Compound & Symmetry & System & Functional & Remark & Result & experimental value \\
\hline
Ni15RhSi8O32 & P-1 & (11-1) surface & r²SCAN+U & - & IP 4.72 eV & - \\
Zr2Zn3Ga (101) surface & #69 & - & r2SCAN & - & workfunction 3.75 eV & - \\
Ta11V4 & #136 & - & r2SCAN & - & total magnetic moment per atom 0.00 Bohr magnetons per atom & - \\
SbPO4 & #11 & - & PBEsol, harmonic & - & lowest zone-centre optic phonon wavenumber calculated with PBEsol (negative when imaginary) 73 cm-1; PBEsol maximum zone-center phonon frequency without the nonanalytic term 1064 cm-1; lowest phonon frequency at cell-doubling q-points (PBEsol, negative if imaginary) 21 cm-1; largest imaginary phonon frequency from PBEsol (shown as negative, 0 if none) 0 cm-1; upper edge of the PBEsol phonon spectrum 1155 cm-1; ⟨ω_ph⟩ from PBEsol 439 cm-1 & highest zone-centre phonon 1053 cm⁻¹ (monoclinic layered, powder, 300 K, Raman scattering) \\
ZrAu3 (001) surface & #59 & - & PBEsol & - & γ_surf 1.47 J/m2 & - \\
FeNbO4 & #12 & - & r²SCAN+rVV10 & - & volume 12.7 Å³ per atom & volume 12.11 Å³/atom (diffraction) \\
HfGa2 & I41/amd & (116) surface & r2SCAN & - & r2SCAN molecular adsorption energy of H2O -0.95 eV & - \\
CdTi4N3 & #194 & - & r2SCAN & - & volume 11.8 Å³ per atom & - \\
Zr7SnV16O56 & #148 & - & r2SCAN & - & volume 17.4 Å³ per atom & - \\
KCaBr3 & #62 & - & G0W0 from r²SCAN (with r²SCAN's spin-orbit coupling added) & - & calculated minimum direct band gap (G0W0+SOC) 7.39 eV; calculated minimum direct gap minus fundamental gap from G0W0 with spin-orbit coupling 0.00 eV & - \\
KMo3Te3 & #176 & - & r²SCAN+rVV10 & - & ρ 6.36 g/cc; decomposition energy ΔE_d (compound minus competing phases) -77 meV atom⁻¹; cohesive energy 4.32 eV/atom; DOS(E_F) 0.12 per eV per atom & - \\
CaLaMgTaO6 & Pc & - & r²SCAN+rVV10 & - & ΔH_f -3.47 eV/atom & - \\
Sr3TeO4I2 & Amm2 & - & HSE06 & - & calculated direct gap E_g^dir 4.59 eV; calculated SOC-corrected band gap 4.17 eV & - \\
Pd4Au5 & #139 & - & r2SCAN & - & volume 16.3 Å³ per atom & - \\
Sr2CaUO6 & P21/c & - & DD-RSH-CAM with spin-orbit coupling & - & calculated energy gap 5.76 eV & - \\
pyroxene CaMnGe2O6 & - & - & r²SCAN+U & - & K_0 101 GPa & - \\
Nd2Sn2O7 & #227 & ion: H, by: interstitial, directions: 1 & a search for hops corrected in HSE06 (with a learned potential, which alone relaxed some or all structures) & - & hydrogen interstitial migration energy along the most favorable pathway (HSE06) 0.663 eV & - \\
Mg2V4O9 & #15 & - & r2SCAN & - & ρ 4.44 g/cc; decomposition energy ΔE_d (compound minus competing phases) 24 meV atom⁻¹; cohesive energy 5.92 eV/atom; DOS(E_F) 0.24 per eV per atom & - \\
KAg3TiTe4 & #215 & - & HSE06 & - & calculated direct gap E_g^dir 2.25 eV; calculated SOC-corrected band gap 1.88 eV & - \\
Cr3S4-type FeTi2S4 (001) surface & #12 & - & RPBE & - & E_ad of H using RPBE 0.68 eV & - \\
LiNiSbO4 & #74 & - & r²SCAN+U & - & volume 11.2 Å³ per atom & - \\
NaYI4 & #13 & - & r2SCAN & - & volume 41.3 Å³ per atom & - \\
Y12Ni6Ag & Im-3 & - & r2SCAN & - & shear modulus 22 GPa; Young's modulus (Y) 57 GPa & - \\
Zr4BN2 & #63 & - & r2SCAN & - & volume 14.3 Å³ per atom & - \\
NiSi16N31 & #146 & - & r2SCAN & the magnetic order is undecided & maximum magnetic moment on an individual atom 0.34 μB; μ_0M_s 0.03 T; energy change from FM to the most stable non-FM ordering 0.0 meV per magnetic atom & - \\
Tl2Te3 & #15 & - & r²SCAN+rVV10 & - & total magnetic moment per atom 0.00 Bohr magnetons per atom & - \\
Zn4TeSe3 & R3m & - & r²SCAN+rVV10 & - & ionisation energy of a hydrogen-like donor 18.2 meV; effective Bohr radius of a hydrogenic donor 40.4 Å; static dielectric constant for point-charge screening 9.8 & - \\
PtTl & P6/mmm & (0001) surface & r2SCAN & - & γ_surf 0.57 J/m2 & - \\
InGaSe3 & P61 & (11-20) surface & band alignment (HSE06, as a correction to r²SCAN+rVV10) & about 0.3 eV more on a face of like energy & HSE06 limiting barrier height for carriers from CdTe 0.05 eV; electron injection barrier from CdTe at the most stable face (HSE06) 0.05 eV & - \\
Hf2V2C3 & #166 & - & r2SCAN & - & ΔH_f -0.73 eV/atom & - \\
BaSi2O5 & Pnma & - & r2SCAN & - & shear modulus 36 GPa; Young's modulus (Y) 90 GPa & - \\
HeSc18Si54 & #6 & ISPIN = 1 & r2SCAN & - & ΔH_f -0.29 eV/atom & - \\